First-principles data

compound & space group & case & theory & remark & result & measured \\
\hline
rhombohedral ZnInGaO₄ & R3m & assuming an ordered atomic arrangement & HSE06 & - & on-site force constant of In along the softest direction 10.3 eV/Å²; on-site IFC of In (intermediate axis) 19.5 eV/Å²; on-site force constant of In along the stiffest direction 19.5 eV/Å² & - \\
the gas-phase abstraction Ru(dmbd)(CO)3 + Cl → Ru(CH3C(CH2)C(CH2)CH2)(CO)3 + HCl & - & dmbd: 2,3-dimethylbutadiene & r2SCAN-D4//ωB97X-D3(BJ) & the same calculation in ωB97M-V missed its lab check on transition metals' reaction enthalpies & enthalpy change from reactants to products at 298 K -60.5 kJ/mol & - \\
hydroxylated m-HfO₂(1̄11) (2.3 terminal OH/nm², 2.3 bridging OH/nm², 2.3 H₂O/nm²) & - & etch step *Hf + *OH + HF(g) + HF(g) → *Hf-F + HF(g) + H2O(g) (HF turning OH into H2O, with a second HF as the proton's relay), simulation cell with a 1.31 nm² cross-section parallel to the surface & transition-state theory on rev-vdW-DF2//r2SCAN+rVV10 & not checked against measurements; a barrierless path may exist; a higher saddle may lie on the way; a lower path may exist; the products lie above the transition state; the saddle covers only a later part of the step & log10 k_forward (s⁻¹) from the initial state, 25 °C 11.7 & - \\
epsilon-HfH₂ & - & - & PBEsol & - & cell length a 3.465 Å; lattice constant c 4.235 Å & a = 3.478, c = 4.361 Å (diffraction) \\
clean Mo(110) surface & - & reaction SiH2(NEt2)2 → C8H21N2Si* + H* (by C-H scission; SiH2(NEt2)2 = bis(diethylamino)silane) at a full inhibitor layer of butanethiol (bound by BuSH → C4H9S* + ½ H2; 5.9 per nm²), less one molecule per cell,, cell footprint 1.54 nm² & optB88-vdW//r2SCAN+rVV10 & not checked against measurements; an unconfirmed saddle & ETS relative to the separated reactants 0.96 eV; energy barrier with respect to the adsorbed state 1.73 eV; ΔETS, inhibited minus uninhibited surface, each at its best site 3.39 eV & - \\
Pca2₁ HfO₂ with 3.12% Gd on cation sites and 1.56% F on anion sites & - & σ = 0, Hf₃₁GdO₆₃F SQS (one configuration), homogeneous P reversal through Pbcm, O anions traversing the metal planes & r2SCAN+rVV10 & 4f levels left out & volume per cation at the transition state 32.56 Å3; theoretical E_gap (at the transition state) 4.9 eV & - \\
amorphous Ga₂O₃ & - & O atom (bonded to 4 Ga at 1.96 to 2.28 Å), melt-quench model no. 1, without defects & HSE06 on r2SCAN geometries & such values missed their lab check; a learned potential made the glass & ¹⁷O quadrupolar coupling constant C_Q 2.59 MHz & - \\
amorphous oxide with a metal composition of In:Ga:Zn = 1:2:1 & - & O atom (bonded to 3 Ga and 1 Zn; to 2 Ga and 1 Zn without the defect; 3.27 Å from the defect) at an O vacancy holding one H (charge -1; as H on metal; the missing O was bonded to 3 Ga; nearest metals In at 1.6 Å, Zn at 1.7 Å, In at 2.6 Å, Ga at 2.7 Å and Zn at 3.9 Å) & LAK on r2SCAN geometries & such values missed their lab check; a learned potential made the glass; metals trap two of the electrons, and in HSE06 such forms are almost never as stable as charge +1 & ¹⁷O quadrupolar coupling constant C_Q 2.53 MHz & - \\
SiC & F-43m & Si on C's site at the Si core of the Lomer edge dislocation, Burgers vector 1/2⟨110⟩, line along ⟨110⟩, glide plane (001), core structure: 5/7 ring, one defect per 12.3 Å of line & r2SCAN & this method missed its lab check in Si; the crystal between the cell's cores is strongly sheared & defect–dislocation binding energy at EF = EV + 0.34 eV, positive for attraction 4.45 eV; defect–dislocation binding energy at EF = EV + 1.66 eV, positive for attraction 4.36 eV & - \\
tetragonal TiAl & P4/mmm & freestanding 0.7-nm-thick (110)-oriented thin film, slab of 5 atomic layers with two Al-terminated surfaces, Miller indices based on the 4-atom cell & r2SCAN & magnetic here, unlike the bulk, perhaps spuriously; functionals differ widely on its moments & Fermi-level DOS per atom 0.625 states/(eV atom) & - \\
Cl-decorated MoS₂ single layer, 2.9 Cl adatoms per nm² & - & removal of one surface atom as SCl2(g), simulation cell with a 1.40 nm² cross-section parallel to the surface & RPBE//r2SCAN+rVV10 & not checked against measurements; a rebuilt layer, which a real surface needn't reach; an upper bound; this coverage is unstable against its neighbours, or a lower structure was missed & removal energy at the easiest site found, with any ligands taken from the surface 2.42 eV & - \\
clean W(110) surface & - & reaction [C6H5N]H* + Ta(NMe2)5 → [C6H5N]Ta(NMe2)4* + HNMe2 (Ta(NMe2)5 = pentakis(dimethylamido)tantalum) at a full inhibitor layer of aniline (bound by aniline → C6H6N* + ½ H2; 2.0 per nm²), cell footprint 1.48 nm² & rev-vdW-DF2//r2SCAN+rVV10 & not checked against measurements; an unconfirmed saddle & ETS relative to the separated reactants -0.13 eV; energy barrier with respect to the adsorbed state 0.83 eV & - \\
antiferrodistortive SrTiO₃ & - & Hf-on-Ti substitution, defect charge of 0 & r2SCAN & such values missed their lab check & initial-state chemical shift of the O 1s binding energy with respect to the defect-free host, averaged over 6 atoms located 2.0 Å from the center of the defect -0.04 eV & - \\
C₆H₆ on the (211) surface of rhodium & - & - & r2SCAN+rVV10//rev-vdW-DF2 & the same calculation in rev-vdW-DF2 missed its lab check on binding energies; the slab's lower magnetic state isn't used & ΔG_ads (harmonic approximation, 200 °C, 10 Pa) -1.67 eV; ΔG_ads (harmonic approximation, 300 °C, 10 Pa) -1.40 eV; ΔG_ads (harmonic approximation, 400 °C, 10 Pa) -1.14 eV & - \\
NH₂* + O* → NH* + OH* on CoSi₂(110) (Co/Si termination) & - & - & harmonic transition-state theory on RPBE//rev-vdW-DF2 & - & lg(kf/s⁻¹) at 200 °C, site-normalised, unit coverages 5.8; lg(kf/s⁻¹) at 300 °C, site-normalised, unit coverages 7.0; lg(kf/s⁻¹) at 400 °C, site-normalised, unit coverages 7.8; log10 of the reverse rate coefficient in s⁻¹ per surface site at 300 °C, for unit coverages of the reacting species 12.1 & - \\
amorphous oxide with a metal composition of In:Ga:Zn = 2:1:3 & - & Zn atom (bonded to 4 O and 1 H; to 5 O without the defect; 1.80 Å from the defect) at an O vacancy holding one H (charge -1; as H on metal; the missing O was bonded to 1 In and 2 Zn; nearest metals Zn at 1.9 Å, Zn at 2.2 Å, In at 2.4 Å, In at 2.8 Å and Zn at 3.1 Å) & r2SCAN & not checked against measurements; a learned potential made the glass; it may ionize in a larger cell; metals trap two of the electrons, and in HSE06 such forms are almost never as stable as charge +1; without the cell's charged background, about 0.2 eV higher per unit of positive charge; with the core hole its sign may differ & Zn 1s binding energy shift in the initial-state approximation, relative to the Zn mean in the pristine film -0.04 eV; initial-state chemical shift of the Zn 1s XPS binding energy from the same atom's defect-free value 0.50 eV & - \\